First-principles data

| crystal | space group | case | theory | result | observed |
|---|---|---|---|---|---|
| Cd3S2Se | P3m1 | As dopant on a S site (site 2 of 2), site fraction 1/8 | DFT-r2SCAN | unit-cell parameter a 4.209 Å; c lattice constant 10.46 Å; average nearest-neighbor distance at the 4-coordinate dopant site 2.611 Å; relative variation of the volume per atom 0.958 % | - |
| WSSe | - | Cl dopant on a S site in a sheet, site fraction 1/12 | DFT-PBE | unit-cell parameter a 3.261 Å; distance between the outermost atomic planes 3.332 Å; average nearest-neighbor distance at the 3-coordinate dopant site 2.527 Å; per-atom area change ΔA/A0 0.501 % | - |
| WTaO4 | Cmmm | Br dopant on an O site (next to 2 Ta and 1 W), Br doping level: 12.5% | DFT-r2SCAN | unit-cell parameter a 8.588 Å; unit-cell parameter b 6.811 Å; c lattice constant 2.804 Å; average nearest-neighbor distance at the 3-coordinate dopant site 2.681 Å; relative variation of the volume per atom 20.25 % | - |
| InAl5N6 | P31m | - | DFT-PBE | unit-cell parameter a 5.542 Å; c lattice constant 5.148 Å; calculated density 4.048 g/cm3; average nearest-neighbor distance 1.920 Å; shortest interatomic distance 1.877 Å | - |
| BiSbSeTe2 | R3m | Pb dopant on a Sb site, site fraction 1/7 | PBE+D3(BJ) | unit-cell parameter a 4.238 Å; c lattice constant 29.54 Å; average nearest-neighbor distance at the 6-coordinate dopant site 3.100 Å; relative variation of the volume per atom 0.309 % | - |
| lithium metasilicate | Cmc21 | - | DFT-r2SCAN | unit-cell parameter a 9.359 Å; unit-cell parameter b 5.357 Å; c lattice constant 4.644 Å | a = 9.394, b = 5.404, c = 4.649 Å (298 K, diffraction, on the paper's own axes) |
| Ge3Si | P-6m2 | In substituting for Ge (site 2 of 3), 4.17% In | DFT-r2SCAN | unit-cell parameter a 3.960 Å; c lattice constant 13.16 Å; average nearest-neighbor distance at the 4-coordinate dopant site 2.555 Å; relative variation of the volume per atom 1.397 % | - |
| CoFeTe2 | Imm2 | - | DFT-PBEsol | unit-cell parameter a 3.933 Å; unit-cell parameter b 10.20 Å; c lattice constant 6.818 Å; calculated density 8.980 g/cm3; average nearest-neighbor distance 2.527 Å; shortest interatomic distance 2.384 Å | - |
| Al3In2Sb5 | Cm | Pb dopant on an Al site (site 1 of 3), site fraction 1/9 | DFT-PBE | unit-cell parameter a 7.908 Å; unit-cell parameter b 4.563 Å; c lattice constant 18.72 Å; average nearest-neighbor distance at the 4-coordinate dopant site 3.000 Å; relative variation of the volume per atom 2.847 % | - |
| Ta2ZrC3 | Pmmn | - | DFT-PBE | unit-cell parameter a 3.210 Å; unit-cell parameter b 4.554 Å; c lattice constant 9.642 Å; calculated density 11.53 g/cm3; average nearest-neighbor distance 2.247 Å; shortest interatomic distance 2.236 Å | - |
| cadmium selenite | Pnma | Sb dopant on a Se site, Sb doping level: 12.5% | DFT-PBEsol | unit-cell parameter a 6.249 Å; unit-cell parameter b 8.092 Å; c lattice constant 5.368 Å; average nearest-neighbor distance at the 3-coordinate dopant site 1.942 Å; relative variation of the volume per atom 0.450 % | - |
| In2AsSb | P3m1 | - | DFT-PBE | unit-cell parameter a 4.525 Å; c lattice constant 7.450 Å; calculated density 5.358 g/cm3; average nearest-neighbor distance 2.734 Å; average distance d_avg from In to the 4 nearest atoms 2.780 Å | - |
| Sn2SeS3 | P-3m1 | - | PBE+D3(BJ) | unit-cell parameter a 7.421 Å; c lattice constant 5.872 Å; calculated density 4.892 g/cm3; average nearest-neighbor distance 2.612 Å; avg. interlayer spacing 5.872 Å | - |
| face-centered cubic silver | - | Sn substitutional, site fraction 1/27 | DFT-PBE | unit-cell parameter a 4.162 Å; average nearest-neighbor distance at the 12-coordinate dopant site 2.973 Å; relative variation of the volume per atom 0.900 % | - |
| tetragonal hafnium oxide | - | - | DFT-r2SCAN | unit-cell parameter a 3.561 Å; c lattice constant 5.173 Å; calculated density 10.66 g/cm3; average nearest-neighbor distance 2.051 Å; shortest interatomic distance 2.051 Å | HfO2 (tetragonal, P42/nmc): density = 10.01 g/cm³ (high-temperature phase) |
| Sb2S3 | Pnma | Bi substituting for Sb (3-fold site), 1 in 16 | PBE+D3(BJ) | unit-cell parameter a 11.14 Å; unit-cell parameter b 3.850 Å; c lattice constant 10.93 Å; average nearest-neighbor distance at the 3-coordinate dopant site 2.701 Å; relative variation of the volume per atom 0.290 % | - |
| Ga5As4Sb | Cm | - | DFT-PBEsol | unit-cell parameter a 13.48 Å; unit-cell parameter b 4.074 Å; c lattice constant 9.957 Å; calculated density 5.378 g/cm3; average nearest-neighbor distance 2.467 Å; angle between the a and c axes of the conventional cell 119.6 ° | - |
| arsenic triselenide | C2/m | P dopant on a Se site (site 1 of 3), site fraction 1/18 | PBE+D3(BJ) | unit-cell parameter a 13.37 Å; unit-cell parameter b 3.691 Å; c lattice constant 9.227 Å; average nearest-neighbor distance at the 3-coordinate dopant site 2.422 Å; relative variation of the volume per atom -0.903 % | - |
| NiCuS2 | P3m1 | Mn dopant on a Ni site (site 3 of 3), site fraction 1/9 | DFT-PBEsol | unit-cell parameter a 3.600 Å; c lattice constant 16.37 Å; average nearest-neighbor distance at the 3-coordinate dopant site 2.269 Å; relative variation of the volume per atom 0.565 % | - |
| GaRhLi2 | F-43m | Au dopant on a Rh site, site fraction 1/8 | DFT-r2SCAN | unit-cell parameter a 5.972 Å; average nearest-neighbor distance at the 8-coordinate dopant site 2.651 Å; relative variation of the volume per atom 1.799 % | - |
| calcium iridate | Cmcm | - | DFT-PBEsol | unit-cell parameter a 3.181 Å; unit-cell parameter b 9.700 Å; c lattice constant 7.269 Å | a = 3.147, b = 9.866, c = 7.302 Å (diffraction, on the paper's own axes) |
| In2GaP3 | P3m1 | - | DFT-PBEsol | unit-cell parameter a 4.052 Å; c lattice constant 9.943 Å | - |
| WTaSe4 | P-6m2 | Br dopant on a Se site (next to 3 Ta), site fraction 1/16 | rev-vdW-DF2 | unit-cell parameter a 3.373 Å; c lattice constant 13.05 Å; average nearest-neighbor distance at the 3-coordinate dopant site 2.690 Å; relative variation of the volume per atom 0.262 % | - |
| RuAl2 | P4/mmm | - | DFT-PBEsol | unit-cell parameter a 4.181 Å; c lattice constant 2.839 Å | - |